Computed values

According to PW91, theta-aluminum oxide in C2/m has an average volume per atom of 9.7 Å^3/atom. Measurements on it find a volume of 9.37 Å³/atom (diffraction).

At the DFT (PBE) level, ordered In0.4Al0.6N in R-3m ((0001) biaxial strain, ε = -1.2%) shows an average volume per atom of 10.0 Å^3/atom.

At the r2SCAN meta-GGA level, ordered PbSi0.5Ge1.5 in P3m1 shows a density of 6.529 g/cc, an average nearest-neighbor distance of 2.580 angstrom, a unit cell dimension a of 4.267 angstrom, a lattice parameter c of 21.30 angstrom and an average Pb-site bond length (4 nearest neighbors) of 2.679 angstrom.

According to rev-vdW-DF2, rocksalt tin monoselenide in Fm-3m has an average volume per atom of 27.2 Å^3/atom. In experiments on it, the volume is 27.27 Å³/atom (diffraction).

According to PET-OMat-S (machine-learned potential), ordered ReSe0.75Te1.25 in P3m1 (remark: doubtful: it includes the strain energy of another functional's geometry) has a formation energy of 0.08 eV per atom.

At the DFT (PBEsol) level, CaCu5-type Cu5Sr ((0001) biaxial strain, ε = +4.5%) shows a near-Fermi-level density of states (DOS, window half-width ≈ 0.2 eV) of 0.422 states/eV per atom.

According to PET-OMat-S (machine-learned potential), Sc2InGa2N5 in R3m has a G_VRH of 80.21 GPa, an isotropic Young's modulus in the Voigt–Reuss–Hill (VRH) scheme of 210.7 GPa, an elastic stiffness constant C11 of 350.0 GPa, an elastic stiffness constant C12 of 139.1 GPa, an elastic stiffness constant C13 of 88.58 GPa and an elastic stiffness constant C33 of 363.4 GPa.

At the DFT (PBE) level, Zr3TiO8 in Amm2 shows a unit cell dimension a of 3.582 angstrom, a lattice parameter b of 7.120 angstrom, a lattice parameter c of 10.59 angstrom, a density of 5.527 g/cc, an average nearest-neighbor distance of 2.010 angstrom and a d_min(O–first shell) of 1.934 angstrom.

At the PET-MAD-S 1.6 (machine-learned potential) level, Ca2F6Mg in P-3m1 shows a G_VRH of 35.64 GPa, an isotropic Young's modulus in the Voigt–Reuss–Hill (VRH) scheme of 94.64 GPa, an elastic stiffness constant C11 of 127.0 GPa, an elastic stiffness constant C12 of 74.20 GPa, an elastic stiffness constant C13 of 70.35 GPa and an elastic stiffness constant C33 of 140.5 GPa.

According to revPBE+D3(BJ), Al2GaNP2 in P3m1 (external pressure of 4.5 GPa) has an average volume per atom of 16.1 Å^3/atom.

According to PW91, In2GaAlO6 in R3 has an electron band mass of 0.21 mₑ.

At the DFT (PBE) level, ordered Mg0.25Zn0.75O in R3m shows an average volume per atom of 12.5 Å^3/atom.

At the DFT-LDA level, ScTaGe4 in F222 (+0.8% uniaxial strain along [100]) shows a near-Fermi-level density of states (DOS, window half-width ≈ 0.2 eV) of 0.355 states/eV per atom.

According to DFT (PBE), BaNi2P2 in I4/mmm has a calculated band gap E_g of 0.00 eV. Measurements on it find a band gap of 0 eV (122 type, a metal, no gap).

According to MACE-MPA-0 (machine-learned potential), Al3GaO8Zn2 in Cm ((010) biaxial strain, ε = -3%) has an E_strain of 15.62 meV per atom and an average in-plane stress (tensile positive) of -8.006 GPa.

According to PBE+U, Co4Gd4Ge7 in I4/mmm has a magnetic moment of 1.92 μB per atom.

According to DFT (PBEsol), O6PbSrTi2 in Pmm2 ((100) biaxial strain, ε = +2.4%) has a lowest ω_opt(Γ) (< 0 if imaginary) of -71.60 cm^-1, a ⟨ε_∞⟩ of 6.408 and a n_avg (long-wavelength limit, mean over directions) of 2.531. When Pb0.5Sr0.5TiO3 (alloy) is measured, the refractive index is 2.27 (film, at 532 nm).

At the WC level, a nanosheet of PbS2Sn (ε_biax = -0.75% in plane) (remark: doubtful) shows an EA of 3.45 eV.

At the DFT-LDA level, titanium disulfide (TiS2) in P63/mmc (-1.5% [0001] uniaxial strain) shows a lowest ω_opt(Γ) (< 0 if imaginary) of 22.66 cm^-1.

At the DFT (PBEsol) level, RuCoNi2Al4 in Pmmm shows a density of 6.657 g/cc, an average nearest-neighbor distance of 2.490 angstrom, a unit cell dimension a of 2.947 angstrom, a lattice parameter b of 5.644 angstrom, a lattice parameter c of 5.779 angstrom and an average Ru-site bond length (8 nearest neighbors) of 2.515 angstrom.

According to r2SCAN meta-GGA, zirconium oxysulfide (ZrOS) in P213 has a hole effective mass (harmonic mean over directions) of 0.648 mₑ.

At the DFT (PBEsol) level, a sheet of Cr2F3Cl3 shows a magnetic moment of 0.75 μB per atom.

According to DFT (PBEsol), Al4PAs2Sb in Pm (+2.4% uniaxial strain along [001]) has a unit cell dimension a of 5.660 angstrom, a lattice parameter b of 4.063 angstrom, a lattice parameter c of 8.336 angstrom, a density of 3.556 g/cc, an average nearest-neighbor distance of 2.459 angstrom and a d_min(As–first shell) of 2.460 angstrom.

At the MACE-MPA-0 (machine-learned potential) level, C6Si5Sn in P3m1 (-1% [1-100] uniaxial strain) shows an average volume per atom of 11.4 Å^3/atom.